## KCdCl3 [Pm-3m]
r2SCAN+rVV10 results
calculated band gap: 2.56 eV

## ordered Ga₀.₈₇₅Al₀.₁₂₅P [P3m1], -1% biaxial strain parallel to (0001)
HSE06@PBE results
calculated band gap: 2.07 eV

## Ti₂Pt₃Se₁₀ [P-3m1], -2.4% biaxial strain parallel to (0001)
GFN1-xTB (tight binding) results
calculated band gap: 0.00 eV

## B2 FeRh [Pm-3m], -4.5% biaxial strain in the (001) plane
r²SCAN results
calculated band gap: 0.00 eV

## InAl5P6 [P3m1]
HSE06@PBE results
calculated band gap: 2.08 eV

## SrCaAl2O6 [P4/mmm], -0.75% uniaxial strain along [001]
LDA results
calculated band gap: 0.00 eV

## Sr₂HfLaO₆ [Fm-3m]
r2SCAN+rVV10 results
calculated band gap: 0.00 eV

## Li₂CdSiTe₄ [I-4], [100]–[001] shear strain: +6.75%
GGA-PBEsol results
calculated band gap: 1.42 eV

## CrB-type YSi, ε_biax = +2.4% in the (100) plane, all other strains zero
LDA results
calculated band gap: 0.00 eV
experiment: unstrained YSi (Cmcm): band gap = 0 eV (metallic, no gap)

## ordered Mg₀.₂₅Zn₀.₇₅O [Cm], P3m1 configuration
HSE06@PBE results
calculated band gap: 3.08 eV
experiment: Mg0.25Zn0.75O (alloy, P63mc): band gap = 3.83 eV (film, optical absorption)

## BN [P-6m2]
PBE0 results
calculated band gap: 6.44 eV
experiment: optical gap = 6.04 eV (deep-UV cryogenic micro-photoluminescence of the exciton)

## Pt2Mo-type VNi2 [Immm]
r²SCAN results
calculated band gap: 0.00 eV

## ordered Cd₀.₂Zn₀.₈O [R3m]
GGA-PBEsol results
remark: doubtful: the gap is so narrow that the bands may be crossed or inverted
calculated band gap: 0.08 eV

## GeTiO3, sheet
HSE results
calculated band gap: 2.81 eV

## CoNi₃Si₈ [Cmmm], +4.5% uniaxial strain parallel to [010]
LDA results
calculated band gap: 0.00 eV

## MgZnO2 [P3m1], +4.5% shear strain between [1-100] and [11-20]
HSE06@PBE results
calculated band gap: 3.38 eV
experiment: Mg0.5Zn0.5O (alloy): band gap = 4.5 eV (film, metastable solid solution)